Calculated properties

rev-vdW-DF2 predicts that ordered PbSe0.6Te0.4 [C2/m, #12] (-0.8% biaxial strain in the (0001) plane) has an atomic volume of 32.5 Å^3/atom.
MACE-MPA-0 (machine-learned potential) predicts that Ga3AlB2N6 [Cm] has an atomic volume of 13.2 Å^3/atom.
DFT-r2SCAN gives Mg6SeSTe4 [P3, #143] a density ρ of 3.506 g cm⁻³, an average distance from each atom to its closest neighbor of 2.616 Å, a lattice parameter a of 7.647 Å, a lattice constant c of 7.175 Å and an avg. NN distance at the Mg site (4 neighbors) of 2.706 Å.
RPBE gives tetragonal perovskite PbTiO3 (+2% biaxial strain in the (001) plane, other dimensions held) a calculated direct gap Eg,dir of 3.021 eV.
DFT (LDA) gives K2CaC2O6 [R-3m] an atomic volume of 12.9 Å^3/atom. Measurements on it find a volume of 13.76 Å³/atom (diffraction).
DFT-PBEsol predicts that TaMo2 [I4/mmm, #139] has a density of states N(E) averaged over approximately EF ± 0.2 eV of 0.427 states/eV per atom and an average band velocity magnitude at EF of 7.919 10⁵ m/s.
EAM (force field) gives MoCoAl10 [R-3, #148] (remark: doubtful: it relaxed to a cell whose proportions differ from the given one's by over 8%) an elastic modulus C44 of 21.53 GPa.
mBJ predicts that Cu2O [R-3m] has a calculated direct gap Eg,dir of 1.342 eV. Experiment gives Cu2O (Pn-3m) a band gap of 2.2 eV (direct).
DFT-PBEsol predicts that EuVS4 [I4_1/amd, #141] has a density ρ of 3.763 g cm⁻³, an average distance from each atom to its closest neighbor of 2.242 Å, a lattice parameter a of 8.990 Å, a lattice constant c of 7.231 Å and a mean first-shell distance at the S site of 2.121 Å.
AM05 gives ordered In0.4Ga0.2Al0.4P [Cm, #8] (-2% biaxial strain in the (001) plane) a conduction-band effective mass of 0.35 mₑ.
DFT-PBE predicts that Cu2CoSnS4 [C2, #5] (on the lattice of Cu2CoSnSe4) has an average distance from each atom to its closest neighbor of 2.425 Å and an avg. NN distance at the S site (4 neighbors) of 2.471 Å.
DFT-PBE gives In2AlAs3 [P3m1] an enthalpy of formation of -0.31 eV atom⁻¹.